Task: estimate the DFT (r2SCAN) result for pyrochlore Y2Ru2O7.
Answer: volume 11.9 Å³/atom

Task: estimate the DFT (r2SCAN) result for CeMo2Si2C (P4/mmm, No. 123).
Answer: volume 15.9 Å³/atom

Task: estimate the r2SCAN+rVV10 result for LiZnSb (F-43m).
Answer: volume 21.0 Å³/atom

Task: estimate the DFT (r2SCAN) result for LaScSb (I4/mmm, No. 139) (without spin polarization).
Answer: volume 28.8 Å³/atom

Q: What does DFT (r2SCAN) give for Rb3Fe4(PO4)4 (P1, No. 1)?
A: The volume is 16.1 Å³/atom.

Task: estimate the DFT (r2SCAN) result for HfCuGe2 (P4/nmm, No. 129).
Answer: volume 16.1 Å³/atom

Q: What does DFT (r2SCAN) give for MnV4N5 (C2, No. 5)?
A: The volume is 8.5 Å³/atom.

Q: What does DFT (r2SCAN) give for rhombohedral perovskite BiAlO3?
A: The volume is 11.1 Å³/atom.

Task: estimate the DFT (r2SCAN) result for KBaCaNbO5 (P4/nmm, No. 129).
Answer: volume 15.7 Å³/atom

Q: What does r2SCAN+U give for Rb3CoF6 (Immm, No. 71)?
A: The volume is 18.5 Å³/atom.

Task: estimate the r2SCAN+U result for BiMnO(AsO4) (P-1, No. 2).
Answer: volume 13.9 Å³/atom

Q: What does DFT (r2SCAN) give for CoBe3 (Pm-3n, No. 223)?
A: The volume is 8.4 Å³/atom.

Task: estimate the DFT (r2SCAN) result for Co4NiPt (C2/m).
Answer: volume 11.6 Å³/atom

Task: estimate the DFT (r2SCAN) result for LiSr2AlSi2 (Pnma, No. 62).
Answer: volume 23.6 Å³/atom

Task: estimate the DFT (r2SCAN) result for KLaGeS4 (P2_1, No. 4).
Answer: volume 27.1 Å³/atom

Task: estimate the r2SCAN+U result for PbMn19O20 (I-4, No. 82).
Answer: volume 13.5 Å³/atom

Task: estimate the DFT (r2SCAN) result for K4MnOF4 (P21/m).
Answer: volume 17.5 Å³/atom

Q: What does r2SCAN+rVV10 give for K2CdO2 (I4/mmm, No. 139)?
A: The volume is 20.7 Å³/atom.
As measured, K2CdO2 (Pbcn) has a volume of 19.20 Å³/atom (diffraction).

Task: estimate the DFT (r2SCAN) result for Na5ScO2F4 (P-3m1, No. 164).
Answer: volume 11.8 Å³/atom

Q: What does r2SCAN+rVV10 give for Cu3SeS5 (P2_1/c, No. 14)?
A: The volume is 16.4 Å³/atom.

Task: estimate the DFT (r2SCAN) result for KNaSe (Pnma, No. 62).
Answer: volume 27.9 Å³/atom
When it is measured, the volume is 28.00 Å³/atom (diffraction).

Task: estimate the DFT (r2SCAN) result for NaCu4As2 (P-3m1).
Answer: volume 16.9 Å³/atom

Q: What does r2SCAN+rVV10 give for LuCuTe2 (P3m1)?
A: The volume is 26.9 Å³/atom.

Task: estimate the DFT (PBE) result for NaGdF4 (I4_1/amd, No. 141).
Answer: volume 14.2 Å³/atom

Task: estimate the DFT (r2SCAN) result for IrZnGe (P4/nmm).
Answer: volume 15.9 Å³/atom

Q: What does r2SCAN+rVV10 give for Rb2SmScTe4 (R-3m, No. 166)?
A: The volume is 36.1 Å³/atom.

Task: estimate the DFT (PBE) result for Sn (P4_32_12, No. 96).
Answer: volume 31.5 Å³/atom
In experiments on Sn (I41/amd), the volume is 27.06 Å³/atom (298 K, diffraction).

Q: What does DFT (PBE) give for FePtSb (F-43m, No. 216)?
A: The volume is 19.7 Å³/atom.

Q: What does DFT (r2SCAN) give for Zr6NiSn2 (P-62m, No. 189) (without spin polarization)?
A: The volume is 21.5 Å³/atom.

Q: What does r2SCAN+D4 give for C2N2Cl4 (P-1)?
A: The volume is 20.0 Å³/atom.

Q: What does DFT (PBE) give for TaBP (Pnma, No. 62)?
A: The volume is 13.0 Å³/atom.

Q: What does r2SCAN+U give for FeTiO3 (Immm, No. 71)?
A: The volume is 10.3 Å³/atom.
Measurements on FeTiO3 (R-3) find a volume of 10.53 Å³/atom (diffraction).